Computed values

intermetallic ScHfAu2 in No. 225 by PET-OMat-S (machine-learned potential) → E_f -0.62 eV per atom
ZnCN2 in R-3m, -2.4% biaxial strain in the (11-20) plane by PET-MAD-S 1.6 (machine-learned potential) → atomic volume 10.3 Å^3/atom [lab value: unstrained ZnCN2 (I-42d): volume = 13.16 Å³/atom (293 K, diffraction)]